Calculated properties

| compound | space group | case | functional | calculated energy gap [eV] | experimental value |
|---|---|---|---|---|---|
| TaTiSi4(010) | Amm2 | film thickness 3.5 Å | PW91 | 0.00 | - |
| zircon-type hafnium silicate(110) | - | film thickness 9.3 Å | PBE | 4.47 | bulk HfSiO4 (amorphous): band gap 6.0 eV |
| 3R-tantalum carbosulfide | R-3m | atomically thin sheet, 2-layer | PBE+D3(BJ) | 0.00 | - |
| Cd2SSe | P3m1 | - | HSE06@PBE | 1.61 | - |
| In2Ga2As2BiSb | Pm | - | PBEsol | 0.00 | - |
| HfSiC2 | R3m | - | r²SCAN | 1.56 | - |
| Ga2TeSe | R3m | atomically thin sheet, 1L | HSE06@PBE | 1.90 | GaTe0.5Se0.5 (alloy, monoclinic, C2/m): band gap 1.8 eV (nanostructure, photoluminescence) |
| orthorhombic germanium selenide | - | - | rev-vdW-DF2 | 0.65 | band gap 1.08 eV (indirect) |
| ullmannite-type PdSbS(001) | - | film thickness 6.3 Å | PBEsol | 0.00 | - |
| magnesium germanium phosphide(010) | Pna21 | film thickness 4.1 Å | HSE06 | 2.33 | bulk MgGeP2 (sphalerite, F-43m): band gap 2.0 eV |
| BaPtSi | P213 | - | PBE | 0.00 | - |
| Ir3La | R-3m | - | LDA | 0.00 | band gap 0 eV (a metal, no gap) |
| cobalt(III) bromide | P63/mcm | - | r²SCAN | 1.23 | - |
| HfSi2N4 | Pm | - | HSE06@PBE | 3.55 | - |
| omega-zirconium | - | - | vdW-DF-cx | 0.00 | band gap 0 eV (ω, a metal, no gap) |
| gallium arsenide | - | - | PBE | 0.15 | band gap 1.42 eV (zincblende, 300 K, spectroscopic ellipsometry) |
| LiMnPO4 | I-4 | (100) surface, 12.1 Å film | LDA | 1.31 | - |
| Mn4Sb3As | P-6m2 | - | PW91 | 0.00 | - |
| gallium antimonide | - | (10-10) slab, slab thickness of about 8 Å | PBE0@PBE | 1.74 | - |
| TaNb2VP4 | Cm | - | PBEsol | 0.00 | - |
| MnP-type nickel monosilicide(100) | Pnma | film thickness 10.2 Å | AM05 | 0.00 | bulk NiSi (Pnma): band gap 0 eV (metallic, no gap) |
| GaInPSb(11-20) | P3m1 | film thickness 8.4 Å | LDA | 1.07 | - |
| GeSb2Se2Te2(10-11) | R-3m | film thickness 10.6 Å | r2SCAN+rVV10 | 0.20 | - |
| Si3C2Ge(100) | Imm2 | film thickness 9.7 Å | r²SCAN | 0.68 | - |
| lithium thiogallate(10-10) | P-3m1 | film thickness 12.2 Å | HSE06@PBE | 2.33 | bulk LiGaS2 (Pna21): band gap 4.15 eV |
| Zr2Zn4SiGeN8 | P1 | - | HSE06 | 3.61 | - |
| PbSnSSe | R3m | (11-20) surface, 10.5 Å film | HSE06 | 0.76 | - |
| Al2NiNb(100) | I-4m2 | film thickness 5.7 Å | PBE | 0.00 | - |
| sulfur | P3121 | - | PBE+D3 | 1.80 | S (Fddd): band gap 2.5 eV |
| niobium monohydride | - | (001) slab, t ≈ 8 Å, outermost H atoms replaced with Br | revPBE | 0.00 | - |
| Na3LiF4 | Pm-3m | - | r2SCAN+rVV10 | 7.66 | - |
| Ga2AsN | P-4m2 | - | PBEsol | 0.00 | - |